| compound | space group | case | theory | remark | result | expt. |
|---|---|---|---|---|---|---|
| mercuric tellurite (HgTeO$_{3}$) | P$\bar{1}$ | - | r2SCANh | - | calculated E$_{g}$ (direct) 3.68 eV; density 7.90 g/cm^3; energy relative to competing phases 15 meV/atom | HgTeO3 (phase not stated): density = 7.66 g/cm³ |
| Mg-Ti-Co compound MgTi$_{4}$Co$_{5}$ | P4/mmm | (001) surface plane | r²SCAN | - | specific surface energy 1.5 J/m² | - |
| copper platinum oxide (CuPtO$_{2}$) | Pmna | - | r²SCAN | - | calculated band-gap energy 0.8 eV | - |
| alumotantite (aluminum orthotantalate) | - | - | HSE | - | calculated band-gap energy 5.0 eV | - |
| Na$_{2}$O$_{7}$Se$_{2}$ | P$\bar{1}$ | - | HSE | - | calculated band-gap energy 5.2 eV | - |
| Zr-Al compound Zr$_{2}$Al$_{3}$ | Fdd2 | - | linear response in r2SCAN | - | electron-phonon coupling strength 0.32 | - |
| magnesium zirconium iodide (MgZrI$_{6}$) | P$\bar{3}$1c | - | r2SCAN+rVV10 | - | m*$_{DOS}$,e 6.08 m0; density of states effective mass of holes m$_{dh}$ 2.24 m0; smallest vertical gap to the next band up among states near the conduction band edge 0.00 eV; electron effective mass in the lightest direction 1.64 m0; m*$_{e}$ along the heaviest axis 9.91 m0; absolute CBM offset between spin channels 0.00 eV | - |
| bismuth gallium oxide (Bi$_{2}$Ga$_{4}$O$_{9}$) | P2$_{1}$2$_{1}$2 | temperature: 900, bands: hse06, carriers: electrons, doping: 19 | perturbation theory (r2SCAN) | - | high-frequency dielectric constant used as input to AMSET 4.3 | - |
| Pt4Si | P4/nmm | - | r2SCAN, for the best-conducting or the mean polarisation | above a zero of ε1 at 7.05 eV that is too damped to count | energy of the first plasmon for the polarisation of highest conductivity or averaged over polarisations 19.23 eV | - |
| potassium zinc oxide (K$_{2}$Zn$_{6}$O$_{7}$) | P4$_{2}$/mnm | - | r2SCANh | - | net magnetization 0.0 μ_B/atom | - |
| P$_{3}$SSc$_{4}$ | Cmmm | - | phonons alone in r2SCAN, at 300 K | - | 300 K mean free path of conduction electrons 16.2 nm; intrinsic (phonon-limited) resistivity ρ$_{e}$-ph at room temperature (r²SCAN plus SOC correction, if any) 13.71 μΩ-cm | - |
| AgAlSe$_{4}$Si | I$\bar{4}$ | - | r2SCAN+rVV10 | - | phononic thermal conductivity κ$_{ph}$ parallel to the crystallographic a axis at room temperature from the BTE at the r2SCAN level 1.92 W/(m·K); κ$_{L}$ along b at room temperature (r2SCAN, phonon BTE) 1.92 W/(m·K); lattice thermal conductivity along [001] at room temperature obtained by solving the BTE with r2SCAN force constants 1.89 W/(m·K); Λ$_{50}$ at room temperature (phonon BTE, r2SCAN) 70.9 nm; lattice contribution to the thermal conductivity at room temperature (directional average, single isotope per element, r2SCAN + BTE) 1.93 W/(m·K); 4ph scattering rate Γ$_{4ph}$ normalised by the total rate for heat-carrying modes at room temperature (BTE with r2SCAN force constants) 14.7 % | - |
| α-diboron trioxide | P3$_{1}$21 | temperature: 300 | Boltzmann equation in PET-MAD, on a structure that the potential relaxed and DFT didn't | - | fractional contribution of the wave-like channel to κ$_{ph}$ at room temperature from the BTE using a machine-learning potential (MLP) 5.05 %; relative contribution of four-phonon processes to the scattering of heat-carrying modes at room temperature, from the Boltzmann transport equation with a machine-learned potential 11.5 %; cutoff MFP giving half of the total lattice thermal conductivity at room temperature by the BTE with a machine-learned force field 12.3 nm; a-axis lattice thermal conductivity at room temperature (BTE, machine-learned potential) 9.77 W/(m·K); BTE-calculated LTC along the b axis at room temperature using a machine-learning force field (MLFF) 9.77 W/(m·K); κ$_{L}$ along c at room temperature (MLIP-BTE) 4.75 W/(m·K) | B2O3 (amorphous): thermal conductivity = 0.58 W/(m K) (300 K) |
| antiperovskite Ho$_{3}$InN | - | - | r2SCAN+rVV10 | - | volume 21 A^3/atom | volume = 21.59 Å³/atom (diffraction) |
| C15 TaV$_{2}$ | - | (211) surface plane | r²SCAN | - | specific surface energy 3.0 J/m² | - |
| calcite-type GaBO3 | R-3c | - | r2SCANh | - | clamped-ion dielectric permittivity ε(∞) 3.35; frequency of the lowest Γ-point optical mode 226 cm^-1; highest Γ-point phonon frequency including LO–TO splitting 1442 cm^-1 | - |
| β-MgMoO4 | C2/m | - | BSE on r2SCAN | - | O K-edge linear dichroism 3.25 Mb; BSE depth of the lowest-energy O K-edge XAS peak below the CBM 3.0 eV | - |
| GeS$_{5}$Sc$_{6}$ | C2/m | - | r²SCAN | - | bulk elastic modulus 99 GPa | - |
| iron cobalt boride (FeCoB$_{3}$) | Cmcm | - | r²SCAN | - | shear modulus of elasticity 122 GPa; Young's modulus E 312 GPa | - |
| Rb3ThF7 | Cm | - | G₀W₀@r2SCAN, before the exciton | - | calculated fundamental gap from G0W0 without electron–hole interaction 10.20 eV | - |
| Na2UTeO7 | Imma | - | HSE | - | calculated band-gap energy 3.5 eV | - |
| copper chromium oxide (Cu$_{5}$Cr$_{2}$O$_{10}$) | P$\bar{1}$ | - | Boltzmann equation in r2SCAN+U | - | relative contribution of phonon coherences to the lattice thermal conductivity at room temperature (BTE, r2SCAN+U) 14.00 %; mean phonon Γ/ω at room temperature (r2SCAN+U BTE) 3.90 % | - |
| Cu2MgSnSe4 | I-4 | element: Cu | r²SCAN | - | mean Cu 2p3/2 core-level shift due to screening 0.91 eV | - |
| LYBO (Li$_{6}$Y(BO$_{3}$)$_{3}$) | P2$_{1}$/c | - | HSE | - | calculated band-gap energy 6.6 eV | - |
| tin selenide (Sn$_{5}$Se$_{4}$) | P2$_{1}$/c | - | r2SCAN+rVV10 | - | volume 29 A^3/atom | - |
| Sr2NdBiO6 | P21/c | - | r²SCAN | - | phononic thermal conductivity κ$_{ph}$ parallel to the crystallographic a axis at room temperature from the BTE at the r2SCAN level 2.43 W/(m·K); κ$_{L}$ along b at room temperature (r2SCAN, phonon BTE) 2.38 W/(m·K); lattice thermal conductivity along [001] at room temperature obtained by solving the BTE with r2SCAN force constants 2.36 W/(m·K); Λ$_{50}$ at room temperature (phonon BTE, r2SCAN) 28.5 nm; lattice contribution to the thermal conductivity at room temperature (directional average, single isotope per element, r2SCAN + BTE) 2.46 W/(m·K); 4ph scattering rate Γ$_{4ph}$ normalised by the total rate for heat-carrying modes at room temperature (BTE with r2SCAN force constants) 14.0 % | - |
| niobium hemicarbide (Nb$_{2}$C) | P$\bar{3}$m1 | - | Meep, on r2SCAN+D4 | - | wire grid polarizer contrast ratio at 193 nm 20.5 dB; pass-axis transmittance of the wire grid at 193 nm 32 % | - |
| Ta2Be3Zn | P63/mmc | - | r2SCAN+rVV10 | - | net magnetization 0.0 μ_B/atom | - |
| Ti-Mo-Ni compound Ti$_{3}$MoNi | Cmcm | - | r²SCAN | - | formation energy -0.2 eV/atom | - |
| hafnium zirconium nitride (HfZr$_{4}$N) | C2/c | (71$\bar{1}$) surface plane | r²SCAN | - | WF 3.3 eV | - |
| barium bismuth oxide (Ba$_{2}$Bi$_{2}$O$_{5}$) | P2$_{1}$/c | - | r²SCAN | - | bulk elastic modulus 48 GPa | - |
| copper magnesium oxide (CuMg$_{3}$O$_{4}$) | I4/mcm | - | HSE | - | calculated band-gap energy 2.6 eV | - |